intermetallic Zr3Ir2RhGa3 [P-62m] / PET-MAD-S 1.6 (machine-learned potential) (remark: doubtful: it relaxed to a cell whose proportions differ from the given one's by over 8%) / volume 16.9 Å³/atom
Ga2In4P3As3 [P-4m2] / SG4 / volume 24.7 Å³/atom
β-caesium lead bromide, uniaxial strain ε = -1% along [100] / PBEsol / volume 39.1 Å³/atom; vs experimental value: unstrained CsPbBr3 (Pnma): volume 39.83 Å³/atom (diffraction)
Ga5Al3Se5S3 [P3m1], +1.5% uniaxial strain along [1-100] / SevenNet-l3i5+D3(BJ) (machine-learned potential) / volume 23.6 Å³/atom
gamma-glycine (C2H5NO2) / HSE06+D3 / volume 7.7 Å³/atom; vs experimental value: volume 7.80 Å³/atom (173 K, diffraction)
ilmenite-type CuVO3 [R-3] / PBEsol / volume 9.7 Å³/atom
NbC2 (niobium dicarbide) [P6/mmm] / HSE06 / volume 8.8 Å³/atom
MnWB (manganese tungsten boride) [P4/mbm] / PBEsol / volume 10.5 Å³/atom
LaInS2 (lanthanum indium sulfide) [R-3m], +1.5% (0001) biaxial strain / HSE06 / volume 29.5 Å³/atom
intermetallic ZrIrPb [P-62m] / HSE06 / volume 19.8 Å³/atom
Ga4As3Sb [P-4m2] / r2SCAN / volume 24.2 Å³/atom
Pb2STe [R-3m], R-3m order with 38% unlike pairs / HSE06 / volume 30.3 Å³/atom
In2O (diindium monoxide) [Imma] / SevenNet-l3i5 (machine-learned potential) / volume 19.9 Å³/atom
TlI-type stannous sulfide / rVV10 / volume 25.4 Å³/atom; vs experimental value: SnS (Pnma): volume 24.31 Å³/atom (diffraction)
C4H12Ag2N4O8Pt [P21/c], at 1.5 GPa / r²SCAN+D3(BJ) / volume 9.4 Å³/atom; vs experimental value: C4H12Ag2N4O8Pt (P21/c) at ambient pressure: volume 10.39 Å³/atom (120 K, diffraction)
Fe2P2O7 [C2/m], +1% uniaxial strain along [010] / MACE-MPA-0 (machine-learned potential) (remark: doubtful: it relaxed to a cell whose proportions differ from the given one's by over 8%) / volume 11.6 Å³/atom; vs experimental value: unstrained Fe2P2O7 (P21/c): volume 11.11 Å³/atom (298 K, diffraction)
In5BAs6 [Pm], -1% (001) biaxial strain / PET-OMAD-S (machine-learned potential) / volume 25.1 Å³/atom
Ca6SiGeO2 [P4/mmm] / BEEF-vdW / volume 21.4 Å³/atom
C18H19F2FeN6O3S2 [Cc] / r²SCAN+rVV10 / volume 10.1 Å³/atom
NaCuMnSe2 (sodium copper manganese selenide) [Cm], -1.6% (001) biaxial strain / r2SCAN / volume 20.3 Å³/atom
intermetallic Hf6CrSn2 [P-62m], +2.4% (10-10) biaxial strain / MACE-MPA-0 (machine-learned potential) / volume 21.4 Å³/atom
intermetallic NdMg2La [Fm-3m] / r2SCAN (remark: not the ground state) / volume 31.7 Å³/atom
A15 trimolybdenum silicide [Pm-3n], +3% (001) biaxial strain / PBEsol / volume 15.0 Å³/atom; vs experimental value: unstrained Mo3Si (Pm-3n): volume 14.58 Å³/atom (diffraction)
In5AlN4Sb2 [P3m1] / PBEsol / volume 19.1 Å³/atom
Cs2UO4 (caesium uranate) [I4/mmm] / PET-MAD-S 1.6+D3(BJ) (machine-learned potential) / volume 20.2 Å³/atom
YSb2 (yttrium antimonide) [P4/nmm] / HSEsol / volume 26.5 Å³/atom
intermetallic PtFe4Ni3 [C2] / PBEsol / volume 11.5 Å³/atom
NaTaO2 (sodium tantalum oxide) [P6_3/mmc] / MACE-MPA-0 (machine-learned potential) / volume 11.0 Å³/atom
CaZnOS [P63mc] / TM / volume 17.2 Å³/atom
intermetallic Fe3Mn [P2/m] / PET-OMat-S (machine-learned potential) / volume 11.2 Å³/atom
HfTi2S6 [P-31m] / MACE-MPA-0+D3(BJ) (machine-learned potential) / volume 19.8 Å³/atom
Al4BP5 [I-4m2] / PBEsol / volume 18.5 Å³/atom